Computed values

| compound | symmetry | case | method | remark | result | measured |
|---|---|---|---|---|---|---|
| CoNiPd4 | Amm2 | on the lattice of IrNiPd4 | vdW-DF2 | - | near-Fermi-level density of states (DOS, window half-width ≈ 0.2 eV) 1.533 states/eV per atom; DOS spin polarization near EF -75.24 %; largest atomic spin magnetic moment 2.091 μ_B | - |
| Sn3F8 | P21/c | - | rVV10 | - | modulus of rigidity (Hill average) 14.37 GPa; Hill-averaged Young's modulus 37.14 GPa; νH 0.292 | - |
| LiVPb₂O₆ | R3 | - | HSE06 hybrid DFT | - | theoretical minimum direct energy gap 1.280 eV | - |
| ordered Zr₂.₅Ti₁.₅CoAg₃ | I4mm | - | DFT (PBEsol) | - | a-axis length 4.130 Å; lattice parameter c 32.17 Å; ρ 8.258 g/cm3; mean nearest-neighbor separation 2.801 Å; shortest Co nearest-neighbour distance 2.570 Å; longest Co bond length in the first coordination shell 2.920 Å | - |
| Ti₄TaC₅ | I4/m | under an applied pressure of 10 GPa | HSE06 hybrid DFT | - | theoretical E_gap 0.00 eV | - |
| Zn₂Pd₆B | Fm-3m | in the Mg₂Pd₆B lattice | DFT (PBEsol) | - | near-Fermi-level density of states (DOS, window half-width ≈ 0.2 eV) 0.542 states/eV per atom; modulus of rigidity (Hill average) 45.65 GPa; Hill-averaged Young's modulus 124.3 GPa; C11 191.5 GPa; C12 128.0 GPa; C44 58.21 GPa | - |
| VFe₈ | I4/mmm | under biaxial strain of +1.5% in the (001) plane | MACE-MPA-0 (machine-learned potential) | - | volume per atom 12.1 Å³/atom | - |
| Nb₃Ru₄In | R-3m | under biaxial strain of +0.75% in the (0001) plane | r2SCAN meta-GGA | - | near-Fermi-level density of states (DOS, window half-width ≈ 0.2 eV) 1.034 states/eV per atom; total energy per atom referenced to zero strain 2.115 meV atom⁻¹; average in-plane stress (tensile positive) 2.609 GPa | - |
| KBaBi | P-62m | - | PET-OMat-S (machine-learned potential) | without LO-TO splitting | ω_max(Γ) 139 1/cm | - |
| ordered YLiSe₀.₇₅S₀.₂₅Te | Pm | - | SG4 | - | theoretical minimum direct energy gap 1.724 eV | - |
| SrSbO₃ | C2/m | - | DFT (PBEsol) | - | volume per atom 14.3 Å³/atom | - |
| LaAuO₃ | Pm-3m | - | vdW-DF-cx | - | bulk modulus 164 GPa | - |
| RbCuCaS₂ | Cmme | - | r2SCAN meta-GGA | doubtful | effective mass of electrons 0.85 m_0 | - |
| Pb₂MgSbAs | Cmc2₁ | - | PET-OMat-S (machine-learned potential) | - | softest optical mode frequency at q = 0 (negative if unstable) 22.18 1/cm | - |
| Cr₃As₂O₈ | P-1 | - | HSE06 hybrid DFT | not the ground state | heat of formation -1.65 eV per atom | - |
| ordered Ba₀.₅Sr₀.₅Zr₀.₅Ti₀.₅O₃ | F-43m | +4.5% axial strain in the [001] direction | DFT (PBEsol) | - | effective mass of electrons 0.61 m_0 | - |
| Mg3W2N6 | I4/mmm | - | TASK | - | theoretical E_gap 0.00 eV | - |
| zircon-type scandium vanadate | I4₁/amd | - | DFT (PBEsol) | - | volume per atom 11.7 Å³/atom | volume = 11.72 Å³/atom (diffraction) |
| Mg2Pb5S5Se2 | Cm | - | r2SCAN meta-GGA | - | effective mass of electrons 0.27 m_0 | - |
| Ti₇P₃ | P6₃mc | in the Sc₇P₃ lattice | HSE06 hybrid DFT | - | theoretical E_gap 0.00 eV | - |
| La2NiAs | Pnma | - | r2SCAN meta-GGA | - | heat of formation -1.01 eV per atom | - |
| Ni₂AgCu₅ | Pmm2 | -1% axial strain in the [100] direction | r²SCAN+rVV10 | - | near-Fermi-level density of states (DOS, window half-width ≈ 0.2 eV) 0.483 states/eV per atom | - |
| CB₄Cl₆O | R3m | under an applied pressure of 1 GPa | HSE06+D3 | - | volume per atom 20.6 Å³/atom | CB4Cl6O (R3m) at ambient pressure: volume = 22.69 Å³/atom (292 K, diffraction) |
| ThZrTiO₆ | Cm | -0.8% axial strain in the [100] direction | HSE06 hybrid DFT | doubtful | effective mass of electrons 2.71 m_0 | - |
| cesium hexafluoroosmate(V) | R-3m | +0.5% axial strain in the [1-100] direction | HSE06 hybrid DFT | - | avg. transverse strain εT -0.088 % | - |
| molybdenum sesquisulfide | P2₁/m | +1.5% axial strain in the [010] direction | GFN1-xTB (tight binding) | doubtful: it relaxed to a cell whose proportions differ from the given one's by over 8% | near-Fermi-level density of states (DOS, window half-width ≈ 0.2 eV) 0.263 states/eV per atom; total energy per atom referenced to zero strain 1.153 meV atom⁻¹; longitudinal stress in uniaxial tension (+) or compression (−) 1.576 GPa | - |
| Mg₂CdS₂Te | Cmc2₁ | (001)-plane biaxial strain: +4.5%, cell clamped out of plane | DFT (PBEsol) | doubtful | reciprocal of the direction-averaged inverse hole effective mass 1.855 m_0 | - |
| Au2Ag3 | I4/mmm | - | MS-PBEl | - | near-Fermi-level density of states (DOS, window half-width ≈ 0.2 eV) 0.285 states/eV per atom; energy relative to the R-3m phase -10.62 meV atom⁻¹ | - |
| Li3AcAs2 | P-3m1 | - | DFT (PBEsol) | doubtful | static dielectric constant 30.6 | - |
| BaSrLi2S2F2 | P4mm | - | SevenNet-0 (machine-learned potential) | - | bulk modulus 51 GPa | - |
| ordered Li₂Sn₀.₅Si₀.₅S₃ | Cm | - | PET-OMat-S (machine-learned potential) | - | bulk modulus 34 GPa | - |
| Ti₂TaCr | P4/mmm | - | MACE-MPA-0 (machine-learned potential) | - | C44 36.54 GPa; νH 0.386; aggregate compressional wave velocity VP 4.803 km/s; polycrystalline transverse sound velocity 2.072 km/s; elastic Debye temperature θD 278.8 K | - |